LiGaGeO4 (P4122) / HSE06 hybrid DFT / calculated direct gap Eg^dir 4.79 eV / calculated SOC-corrected band gap 4.75 eV
PrCuO2 (R-3m) / HSE06 hybrid DFT (remark: 4f levels left out) / calculated direct gap Eg^dir 3.81 eV
MgSnN2 (Pmc21) / HSE06 hybrid DFT / calculated direct gap Eg^dir 2.17 eV; vs measured: MgSnN2 (alloy, Fm-3m): band gap 2.3 eV
BaAgSb (P63/mmc) / HSE06 hybrid DFT / calculated direct gap Eg^dir 1.03 eV
Cu2MgCr4S8 (R-3m) / HSE06 hybrid DFT / calculated direct gap Eg^dir 1.62 eV
BiSbAsTe3SI (R3m) / HSE06 hybrid DFT / calculated direct gap Eg^dir 0.83 eV
Li2CrO3 (Cmc21) / r2SCAN+U / calculated direct gap Eg^dir 1.51 eV
kyanite (Al2SiO5) / HSE06 hybrid DFT / calculated direct gap Eg^dir 7.83 eV / mass density 3.67 g/cm3 / energy relative to the most stable decomposition products 12 meV atom⁻¹; vs measured: band gap 9.4 eV (kyanite, 300 K, normal-incidence specular reflectance), density 3.59 g/cm³ (kyanite)
Na3Se4 (C2) / vdW-DF-cx / calculated direct gap Eg^dir 0.98 eV
AgMg2InS4 (Cm) / r2SCAN meta-GGA / calculated direct gap Eg^dir 1.07 eV
NiAs-type BaO / HSE06 hybrid DFT / calculated direct gap Eg^dir 3.84 eV / calculated SOC-corrected band gap 3.80 eV; vs measured: BaO (Fm-3m): band gap 3.9 eV; BaO (NaCl type, Fm-3m): smallest direct gap 3.98 eV (single crystal, 2 K, direct gap at X point)
As2O5 (Pnma) / HSE06 hybrid DFT / calculated direct gap Eg^dir 2.95 eV / mass density 4.74 g/cm3 / energy relative to the most stable decomposition products 66 meV atom⁻¹; vs measured: As2O5 (phase not stated): density 4.32 g/cm³ (described as amorphous powder)